First-principles data

We ran SevenNet-l3i5 (machine-learned potential) on CuIr (space group #123) and found that its second-order elastic constant C44 is 77.50 GPa, its isotropic Poisson ratio (VRH) is 0.433, its isotropic aggregate V_P is 4.063 km s⁻¹, its transverse sound velocity v_t of the polycrystalline aggregate is 1.398 km s⁻¹ and its θ_D^el is 198.3 K. We ran DFT (LDA) on SnGe3 (space group C2/m) (remark: doubtful) and found that its electronic density of states near the Fermi level (within about 0.2 eV) is 0.059 states/eV per atom. When wurtzite AlN (space group P63mc) (-1.2% uniaxial strain along [0001]) is calculated with DFT-PBEsol, the average transverse strain is 0.260 %. We ran DFT (LDA) on Sc₃B₅As₈ (space group #6) and found that its electronic density of states near the Fermi level (within about 0.4 eV) is 0.275 states/eV per atom. We ran vdW-DF-C09 on Mg3Sb2 (space group P-3m1) and found that its heat of formation is -0.38 eV atom⁻¹. In experiments on it, the formation enthalpy is -300.1 kJ/mol. We ran PBE+U on half-Heusler LuNiSb (space group #216) (remark: doubtful) and found that its isotropic aggregate V_P is 4.221 km s⁻¹, its transverse sound velocity v_t of the polycrystalline aggregate is 2.453 km s⁻¹ and its θ_D^el is 297.7 K. In experiments on LuNiSb (F-43m), the longitudinal speed of sound is 4.5 km/s (polycrystal, 295 K, ultrasonic pulse measurement) and the transverse speed of sound is 2.585 km/s (polycrystal, 295 K, ultrasonic pulse measurement). We ran DFT-PBE on Al₂V₃Mo₃ (space group #25) and found that its mass per unit volume is 6.956 g/cm^3, its ⟨d_NN⟩ is 2.615 Å, its unit-cell edge length a is 3.198 Å, its lattice parameter b is 4.331 Å, its c is 8.526 Å and its mean Al-site bond distance (CN = 14) is 2.859 Å. When Zr₃GeO₈ (space group #25) is calculated with MACE-MPA-0 (machine-learned potential), the heat of formation is -2.98 eV atom⁻¹. When Ag₂SiF₆ (space group #225) is calculated with SevenNet-0 (machine-learned potential), the isotropic aggregate V_P is 2.568 km s⁻¹, the transverse sound velocity v_t of the polycrystalline aggregate is 1.102 km s⁻¹ and the θ_D^el is 155.2 K. We ran DFT-PBEsol on Li₂TeO₄ (space group #63) and found that its low-frequency dielectric constant is 11.4. When beta-Sn (space group #141) is calculated with MACE-MPA-0 (machine-learned potential) (remark: without LO-TO splitting), the maximum zone-center phonon frequency (no LO-TO splitting) is 109 cm⁻¹. Experimentally, it has a highest zone-centre phonon of 125.1 cm⁻¹ (beta-Sn, body-centred tetragonal, 300 K, Raman scattering). We ran DFT-PBEsol on Al4PAs2Sb (space group Pmm2) and found that its theoretical minimum direct band gap is 0.847 eV. We ran r2SCAN+SOC on a sheet of MoReS4 and found that its E_vac − E_F is 4.53 eV. We ran SevenNet-0 (machine-learned potential) on NbCuCo₂ (space group #123) (remark: doubtful: it relaxed to a cell whose proportions differ from the given one's by over 8%; without LO-TO splitting) and found that its maximum zone-center phonon frequency (no LO-TO splitting) is 217 cm⁻¹. When ZrSiO4 (space group I41/amd) is calculated with PET-OMat-S (machine-learned potential), the atomic volume is 11.2 Å3/atom. Experimentally, it has a volume of 10.88 Å³/atom (diffraction). When LaIrGe3 (space group I4mm) (-1% biaxial strain in the (001) plane) is calculated with MACE-MPA-0 (machine-learned potential), the total energy per atom referenced to zero strain is 2.633 meV/atom and the mean in-plane stress (negative in compression) is -2.096 GPa. When TiMoCo₄ (space group #51) is calculated with PET-OMat-S (machine-learned potential), the atomic volume is 12.1 Å3/atom. We ran BLYP on cubic perovskite CsCdCl₃ (+3% (001) biaxial strain, out-of-plane dimension fixed) and found that its total energy per atom referenced to zero strain is 9.693 meV/atom and its mean in-plane stress (negative in compression) is 1.467 GPa. When GeSi3 (space group P3m1) (-2.4% biaxial strain in the (0001) plane) is calculated with GW (G0W0 from PBE), the theoretical minimum direct band gap is 1.607 eV. We ran vdW-DF2 on a sheet of SnO2 and found that its reciprocal of the direction-averaged inverse hole effective mass is 4.149 mₑ. When Pb2BiNbO6 (space group Amm2) (+2% uniaxial strain along [001]) is calculated with HSE06@PBE, the theoretical band gap E_g is 2.87 eV. When HfTiBr₅Cl₃ (space group #1) (+3% (001) biaxial strain, out-of-plane dimension fixed) is calculated with PBE+D3(BJ) (remark: doubtful), the reciprocal of the direction-averaged inverse hole effective mass is 1.810 mₑ. When Co4SiGe3 (space group R3) is calculated with DFT (r2SCAN), the atomic volume is 11.7 Å3/atom. When SnF₂ (space group #92) is calculated with PET-OMat-S (machine-learned potential), the atomic volume is 19.4 Å3/atom. As measured, SnF2 (P212121) has a volume of 18.11 Å³/atom (diffraction).